DFT results

GaBAs2 (R3m), +3% biaxial strain in the (0001) plane, other dimensions held | PBEsol | mean in-plane stress σ_∥ (positive = tensile) 5.633 GPa
HfWCN (P3m1), +1.5% uniaxial strain along [0001], other dimensions held | PBEsol | density of states within about 0.2 eV of the Fermi energy 0.391 states/eV per atom | average v_F 3.519 10⁵ m/s | E(ε) − E(0) 5.700 meV/atom | uniaxial stress (+ tensile, − compressive) 11.33 GPa
alpha-GaAsO4 (P3121), +1.5% biaxial strain in the (11-20) plane | PBE | strain component in the direction normal to (11-20) -1.166 %
TiNbSi2 (R-3m) | PBEsol | atomic volume 16.2 Å3/atom
AlBiO3 (R3m) | PBE | orientationally averaged effective hole mass (harmonic average) 1.405 m₀
Mo4Se3Te5 (Pm), external pressure of 8 GPa | r2SCAN+D3(BJ) | lattice constant a 6.047 Å | length of lattice vector b 3.341 Å | c-axis lattice parameter 12.54 Å | mass per unit volume 8.268 g/cm³ | mean NN distance 2.607 Å | minimum first-shell distance around Se 2.500 Å
PbGe3 (P3m1) | PET-OMAD-S (machine-learned potential) (remark: without LO-TO splitting) | highest phonon wavenumber at q = 0 (without LO–TO splitting) 240 cm-1
SnTaHfS6 (P3m1), external pressure of 3 GPa | PBE | calculated E_gap 0.00 eV
SnGeSe4, sheet | PBEsol | lowest optical-branch frequency at the BZ center (negative for an imaginary mode) 65.36 cm-1
MoWTaS6, free-standing 2D crystal, biaxial in-plane strain ε = +2.4% | PET-OMAD-S (machine-learned potential) | lowest optical-branch frequency at the BZ center (negative for an imaginary mode) 87.27 cm-1
silica (Pccn), (100) biaxial strain, ε = -0.8% | non-SCC DFTB (tight binding) | atomic volume 12.9 Å3/atom; vs experiment: unstrained SiO2 (P3221): volume 12.55 Å³/atom (diffraction)
AlGa6N7 (C2/m), (100) biaxial strain, ε = +0.5% | r²SCAN | calculated E_gap 1.49 eV